WPdSi in Pnma
functional: PBE
lattice parameter a: 6.517 Å
b: 3.641 Å
c-axis lattice parameter: 7.463 Å
density ρ: 11.94 g cm⁻³
mean nearest-neighbour (NN) spacing: 2.447 Å

gallium monosulfide, sheet
functional: PBE
lattice parameter a: 3.642 Å
mean nearest-neighbour (NN) spacing: 2.371 Å
out-of-plane distance between the outermost atoms: 4.671 Å
minimum distance from Ga to its nearest neighbors: 2.371 Å
longest Ga bond length in the first coordination shell: 2.479 Å

monoclinic ZnSn₂GeO₄ in No. 8, at 4 GPa
functional: rev-vdW-DF2
lattice parameter a: 4.847 Å
b: 4.457 Å
c-axis lattice parameter: 10.67 Å
density ρ: 6.444 g cm⁻³
mean nearest-neighbour (NN) spacing: 2.020 Å
minimum distance from Sn to its nearest neighbors: 2.091 Å

beta-copper monochloride
functional: PBEsol
lattice parameter a: 3.732 Å
c-axis lattice parameter: 6.208 Å
density ρ: 4.390 g cm⁻³
mean nearest-neighbour (NN) spacing: 2.283 Å
measured: a = 3.91, c = 6.42 Å (wurtzite, high-temperature phase); CuCl (nantokite, F-43m): density = 4.14 g/cm³ (measured specific gravity)

InAl3O6 in Cm
functional: r²SCAN
lattice parameter a: 12.25 Å
b: 3.038 Å
c-axis lattice parameter: 5.813 Å
density ρ: 4.594 g cm⁻³
mean nearest-neighbour (NN) spacing: 1.816 Å
conventional unit-cell parameter β: 102.9 deg

tetragonal CuAgI₂ in No. 115
functional: PBEsol
lattice parameter a: 4.329 Å
c-axis lattice parameter: 6.331 Å
density ρ: 5.951 g cm⁻³
mean nearest-neighbour (NN) spacing: 2.637 Å

monoclinic CoPtNi₂Si₄ in No. 6, -2% biaxial strain in the (010) plane
functional: PBE
lattice parameter a: 5.149 Å
b: 3.472 Å
c-axis lattice parameter: 11.40 Å
density ρ: 7.881 g cm⁻³
mean nearest-neighbour (NN) spacing: 2.297 Å
minimum distance from Co to its nearest neighbors: 2.275 Å

monoclinic Zn₃CdSn₂O₈ in No. 6, -1.2% uniaxial strain along [001]
functional: PBEsol
lattice parameter a: 5.344 Å
b: 3.288 Å
c-axis lattice parameter: 9.508 Å
density ρ: 6.701 g cm⁻³
mean nearest-neighbour (NN) spacing: 1.990 Å
minimum distance from Cd to its nearest neighbors: 2.084 Å

CuAu-I ordered InGaAs₂, -0.75% biaxial strain in the (001) plane
functional: PBE
lattice parameter a: 4.183 Å
c-axis lattice parameter: 6.038 Å
density ρ: 5.256 g cm⁻³
mean nearest-neighbour (NN) spacing: 2.547 Å
minimum distance from Ga to its nearest neighbors: 2.513 Å
longest Ga bond length in the first coordination shell: 2.513 Å

pyrochlore Ho₂V₂O₇
functional: PBE+U
lattice parameter a: 10.08 Å

orthorhombic CrAu₄Ag in No. 36
functional: PBE
lattice parameter a: 5.600 Å
b: 9.407 Å
c-axis lattice parameter: 8.142 Å

orthorhombic LaScO3 in Pnma, -2% biaxial strain in the (001) plane
functional: PBEsol
lattice parameter a: 5.658 Å
b: 7.886 Å
c-axis lattice parameter: 5.737 Å
density ρ: 6.017 g cm⁻³
mean nearest-neighbour (NN) spacing: 2.132 Å
minimum distance from Sc to its nearest neighbors: 2.066 Å
measured: LaScO3 (Pnma): a = 5.791, b = 8.095, c = 5.68 Å (diffraction, on the paper's own axes); unstrained LaScO3 (perovskite, Pnma): density = 5.786 g/cm³ (from unit-cell volume)

triclinic TaVNb₂O₁₀ in No. 1
functional: PBE
lattice parameter a: 5.510 Å
b: 5.511 Å
c-axis lattice parameter: 6.646 Å
density ρ: 4.964 g cm⁻³
mean nearest-neighbour (NN) spacing: 1.817 Å
minimum distance from Nb to its nearest neighbors: 1.782 Å

orthorhombic iron digermanide in No. 69, +2% biaxial strain in the (001) plane
functional: PBEsol
lattice parameter a: 4.839 Å
b: 8.397 Å
c-axis lattice parameter: 8.412 Å
density ρ: 7.816 g cm⁻³
mean nearest-neighbour (NN) spacing: 2.506 Å
minimum distance from Ge to its nearest neighbors: 2.548 Å
measured: unstrained FeGe2 (tetragonal, I4/mcm): density = 7.7 g/cm³

tetragonal LaBiGa₂O₆ in No. 123
functional: PBE
lattice parameter a: 3.912 Å
c-axis lattice parameter: 7.811 Å
density ρ: 8.104 g cm⁻³
mean nearest-neighbour (NN) spacing: 2.114 Å
minimum distance from Ga to its nearest neighbors: 1.944 Å
longest Ga bond length in the first coordination shell: 1.962 Å

rhombohedral Li₂TaNbO₆ in No. 146
functional: PBEsol
lattice parameter a: 5.199 Å
c-axis lattice parameter: 14.17 Å
density ρ: 5.762 g cm⁻³
mean nearest-neighbour (NN) spacing: 1.947 Å
minimum distance from Ta to its nearest neighbors: 1.907 Å
longest Ta bond length in the first coordination shell: 2.092 Å

trigonal W₂SeTe₃ in No. 164, at 4 GPa
functional: PBE+D3(BJ)
lattice parameter a: 3.381 Å
c-axis lattice parameter: 26.11 Å
density ρ: 10.65 g cm⁻³
mean nearest-neighbour (NN) spacing: 2.643 Å
minimum distance from Te to its nearest neighbors: 2.693 Å
longest Te bond length in the first coordination shell: 2.700 Å

tetragonal BaMnSb₂ in No. 139, +2.4% biaxial strain in the (001) plane
functional: PBE
remark: not the ground state
lattice parameter a: 4.590 Å
c-axis lattice parameter: 23.76 Å
density ρ: 5.780 g cm⁻³
mean nearest-neighbour (NN) spacing: 3.080 Å
minimum distance from Mn to its nearest neighbors: 2.739 Å
longest Mn bond length in the first coordination shell: 2.739 Å
measured: unstrained BaMnSb2 (I4/mmm): a = 4.53, c = 24.34 Å (diffraction)

rhombohedral Mn₂PBr in No. 160
functional: rev-vdW-DF2
lattice parameter a: 3.472 Å
c-axis lattice parameter: 22.25 Å
density ρ: 4.734 g cm⁻³
mean nearest-neighbour (NN) spacing: 2.373 Å

monoclinic GeSiN₂O in No. 8
functional: PBE
lattice parameter a: 5.688 Å
b: 9.199 Å
c-axis lattice parameter: 5.047 Å
density ρ: 3.640 g cm⁻³
mean nearest-neighbour (NN) spacing: 1.730 Å
conventional unit-cell parameter β: 90.52 deg

tetragonal lead(II) titanate, +1.6% uniaxial strain along [110]
functional: PBEsol
lattice parameter a: 3.909 Å
c-axis lattice parameter: 4.101 Å
density ρ: 8.030 g cm⁻³
mean nearest-neighbour (NN) spacing: 2.009 Å
minimum distance from O to its nearest neighbors: 1.783 Å
longest O bond length in the first coordination shell: 1.978 Å
measured: unstrained PbTiO3 (macedonite, tetragonal, P4mm): density = 7.82 g/cm³ (natural mineral); unstrained PbTiO3 (tetragonal, P4mm): a = 3.902, c = 4.147 Å

monoclinic W₂S₃Se in No. 6
functional: PBE+D3(BJ)
lattice parameter a: 5.515 Å
b: 3.187 Å
c-axis lattice parameter: 6.401 Å
density ρ: 8.359 g cm⁻³
mean nearest-neighbour (NN) spacing: 2.428 Å
conventional unit-cell parameter β: 106.6 deg

orthorhombic Cu₄Mn₄PAs₃ in No. 38
functional: PBEsol
remark: not the ground state; doubtful
lattice parameter a: 3.489 Å
b: 7.064 Å
minimum distance from As to its nearest neighbors: 2.345 Å
longest As bond length in the first coordination shell: 2.673 Å

tetragonal Al₃FeCo₂Ni₂ in No. 107
functional: PBEsol
lattice parameter a: 4.047 Å
c-axis lattice parameter: 11.16 Å
density ρ: 6.761 g cm⁻³
mean nearest-neighbour (NN) spacing: 2.437 Å
minimum distance from Co to its nearest neighbors: 2.417 Å
longest Co bond length in the first coordination shell: 2.862 Å

Ba2HfPbO6 in P4/mmm, at 8 GPa
functional: PBEsol
lattice parameter a: 4.149 Å
c-axis lattice parameter: 8.273 Å
density ρ: 8.820 g cm⁻³
mean nearest-neighbour (NN) spacing: 2.226 Å
avg. NN distance at the Pb site (6 neighbors): 2.089 Å

orthorhombic diindium trioxide in No. 60
functional: PBE
lattice parameter a: 8.081 Å
b: 5.589 Å
c-axis lattice parameter: 5.681 Å
density ρ: 7.187 g cm⁻³
mean nearest-neighbour (NN) spacing: 2.169 Å
smallest separation between any indium atom and another atom: 2.163 Å
measured: a = 7.929, b = 5.482, c = 5.59 Å (powder, on the paper's own axes); In2O3 (bcc, Ia-3): density = 7.18 g/cm³

spinel tritin tetranitride
functional: LDA
lattice parameter a: 8.942 Å
density ρ: 7.659 g cm⁻³
mean nearest-neighbour (NN) spacing: 2.098 Å
measured: a = 9.014 Å (powder X-ray diffraction), density = 7.42 g/cm³ (γ, spinel)

TiTaW2Mo4 in R-3m, +1% biaxial strain in the (0001) plane
functional: PBEsol
lattice parameter a: 4.498 Å
c-axis lattice parameter: 21.61 Å
density ρ: 12.89 g cm⁻³
mean nearest-neighbour (NN) spacing: 2.687 Å
minimum distance from Ta to its nearest neighbors: 2.710 Å
longest Ta bond length in the first coordination shell: 2.751 Å

tetragonal Cs₂Mn₆O₇ in No. 136
functional: PBE+U
lattice parameter a: 11.29 Å
c-axis lattice parameter: 3.735 Å

orthorhombic Sr₂HfTiO₆ in No. 38, -4.5% uniaxial strain along [010]
functional: PBEsol
lattice parameter a: 7.993 Å
b: 5.439 Å
c-axis lattice parameter: 5.830 Å
density ρ: 6.520 g cm⁻³
mean nearest-neighbour (NN) spacing: 2.068 Å
minimum distance from Sr to its nearest neighbors: 2.663 Å

tetragonal strontium aluminum niobate in No. 123
functional: PBE
lattice parameter a: 3.960 Å
c-axis lattice parameter: 7.867 Å
density ρ: 5.265 g cm⁻³
mean nearest-neighbour (NN) spacing: 2.102 Å

orthorhombic CsLi₃Gd₂Te₅ in No. 63
functional: PBE+U
lattice parameter a: 4.550 Å
b: 16.55 Å
c-axis lattice parameter: 18.92 Å